We ran CAM-B3LYP on Mg6TiO8 (Fm-3m) (-1% uniaxial strain along [001]) (remark: without LO-TO splitting) and found that its highest zone-center phonon frequency is 704 cm⁻¹. We ran r²SCAN on rhombohedral Hg₄SnSe₂Te₃ (R3m) (remark: doubtful: it includes the strain energy of another functional's geometry) and found that its formation energy is -0.1 eV per atom. When trigonal Ni₃Co₄Ag (P3m1) (-2.25% biaxial strain parallel to (0001), zero out-of-plane strain) is calculated with HSEsol (remark: doubtful: the cells may be in different spin or electronic states, so their differences needn't come from the stated change), the density of states within about 0.2 eV of the Fermi level is 0.302 states/eV per atom, the spin polarisation near the Fermi level is -33.00 % and the largest spin moment on one atom is 2.097 μB. When Zr2Pt2GaBi (I-42d) (+2% biaxial strain in the (110) plane) is calculated with PBEsol, the calculated smallest direct gap is 0.736 eV. We ran PBEsol on tetragonal ZrHf₂GeO₈ (I-42m) and found that its formation energy is -3.1 eV per atom. We ran LDA on orthorhombic SbNO (I2₁2₁2₁) (-1.5% strain applied along the [001] axis) and found that its mean electron effective mass is 0.42 electron masses. When orthorhombic Cr₂CN (Pmma) is calculated with r²SCAN, the density of states within about 0.4 eV of the Fermi level is 0.523 states/eV per atom and the energy relative to the P-6m2 order is 6.866 meV/atom. When Ta6S (P-1) is calculated with HSE06, the calculated band gap is 0.0 eV. When triclinic Ir₂Ca₅SrO₁₂ (P1) is calculated with PBEsol, the calculated band gap is 0.2 eV. We ran r²SCAN on Ge4Si5C3 (Pm) and found that its shortest distance from C to its first shell of neighbours is 1.910 Å and its longest distance from C to its first shell of neighbours is 2.124 Å. We ran vdW-DF-C09 on cubic PdRuSc₂ (Fm-3m) and found that its volume is 17 Å³ per atom. Experiment gives Al2Ag3La (P6/mmm) a volume of 20.21 Å³/atom (diffraction). When hexagonal Al₂Ag₃La (P6/mmm) is calculated with r²SCAN, the volume is 20 Å³ per atom. We ran rVV10 on triclinic C₅₁H₃₃Cl₃O₄S₄ (P1) (remark: without LO-TO splitting) and found that its highest zone-center phonon frequency is 3135 cm⁻¹. We ran PBEsol on monoclinic La₂Mn₂CGa₂ (C2/m) and found that its density of states within about 0.2 eV of the Fermi level is 0.856 states/eV per atom, its spin polarisation near the Fermi level is -41.71 % and its largest spin moment on one atom is 1.707 μB. We ran M06-SX on trigonal Sn₆Cu₄AuCo (P-3m1) (under an applied pressure of 20 GPa) and found that its density of states within about 0.4 eV of the Fermi level is 0.226 states/eV per atom. We ran WC on tetragonal CrScC₂ (P4/nmm) and found that its volume is 10 Å³ per atom. We ran PBEsol on orthorhombic IrPd₃Co₄ (Immm) and found that its volume is 13 Å³ per atom. When Fe3Sr3Si2SbO14 (P321) is measured, the ordered moment is 4.31 μB (for Fe, 1.8 K, neutron powder diffraction). We ran PBEsol+SOC on trigonal Fe₃Sr₃Si₂SbO₁₄ (P321) (moments aligned in the same direction) and found that its largest spin moment on one atom is 3.933 μB and its largest orbital moment on one atom, in size is 0.016 μB. When monoclinic WNbV₁₀ (C2/m) (Immm-ordered) is calculated with r2SCAN+SOC (remark: doubtful: it includes the strain energy of another functional's geometry), the energy relative to the C2/m order is -0.906 meV/atom. When tetragonal Ni₆FeW (P4/mmm) is calculated with SCAN+rVV10, the calculated band gap is 0.0 eV. We ran PET-MAD-S 1.6 (machine-learned potential) on TaRh2 (Cmmm) (-0.75% biaxial strain in the (100) plane) and found that its volume is 15 Å³ per atom. When monoclinic SnMg₂Ge₂O₈ (C2/m) is calculated with HSE06, the calculated smallest direct gap is 4.969 eV and the hole mass (harmonic mean over directions) is 2.734 m_e. We ran HSE06 on tetragonal Sc₄CSb₂ (I4/mmm) and found that its volume is 21 Å³ per atom. When OCl2 (I41/amd) (at 2 GPa) is calculated with PET-OMAD-S+D3(BJ) (machine-learned potential), the volume is 17 Å³ per atom. When monoclinic V₂TaHfC₄ (C2/m) is calculated with PET-MAD-S 1.6 (machine-learned potential), the bulk modulus is 240 GPa. We ran PBEsol on tetragonal GaPu₃ (P4mm) and found that its density of states within about 0.4 eV of the Fermi level is 2.471 states/eV per atom, its shear modulus (Hill average) is 32.49 GPa, its Young's modulus (Hill average) is 87.21 GPa, its elastic constant C11 is 202.0 GPa, its elastic constant C12 is 47.32 GPa and its elastic constant C13 is 75.70 GPa. We ran HSE06+D3(BJ) on NiS2 (P63mc) (-2.4% uniaxial strain along [11-20]) and found that its density of states within about 0.2 eV of the Fermi level is 0.188 states/eV per atom. We ran DD-r2SCANH on rhombohedral TaLaCa₂O₆ (R-3) and found that its calculated smallest direct gap is 6.418 eV. We ran PBEsol on tetragonal SnAu₂Sb (P4/mmm) (-0.8% strain applied along the [110] axis) and found that its volume is 22 Å³ per atom. When MgAlGaHfO6 (R3) is calculated with HSE06, the calculated smallest direct gap is 6.493 eV. Experimentally, unstrained ScN (Fm-3m) has a band gap of 0.9 eV. When rock-salt ScN (Fm-3m) (under biaxial strain of +1.5% in the (110) plane) is calculated with HSE06, the calculated band gap is 0.9 eV. When tetragonal GaLi₈ (I4/mmm) is calculated with r²SCAN, the lowest optical phonon at the zone centre (negative if imaginary) is 134.8 cm⁻¹.